Computed values

formula, symmetry, system, functional, calculated band gap [eV], experiment
monoclinic MgWO4, -, +3.38% shear deformation between [100] and [010], optB88-vdW, 3.49, "unstrained MgWO4 (wolframite, monoclinic, P2/c): band gap = 4.06 eV"
Y3IrNi2Al3, P-62m, on the lattice of Y3IrPd2Al3, r²SCAN, 0.00, -
PbCd2Se3, P3m1, -, GW (G₀W₀@r2SCAN), 1.70, -
Zn2SSe, I-42d, -, HSE06, 2.75, -
PbHfO3, R3m, -, LDA, 3.00, "PbHfO3 (perovskite, Pbam): band gap = 3.4 eV (optical measurement)"
Zr3Te2S2Se2, Cm, -, rVV10, 0.00, -
intermetallic WV2Ru5, Fmm2, -, GGA-PBEsol, 0.00, -
Ti4CuAg, P4/mmm, on the lattice of Ti4AuAg, AM05, 0.00, -
wurtzite CdSe, -, "under biaxial strain of +1.6% in the (11-20) plane, other dimensions fixed", mBJ, 1.86, "unstrained CdSe (hexagonal, P63mc): band gap = 1.7 eV"
HfZr2TiN4, Pmmm, -, sX-LDA, 0.00, -
InAl3N3P, Pm, -, r²SCAN, 0.22, -
cesium rubidium thallium bromide Cs3RbTlBr5, P1, -, HSE12s, 4.76, -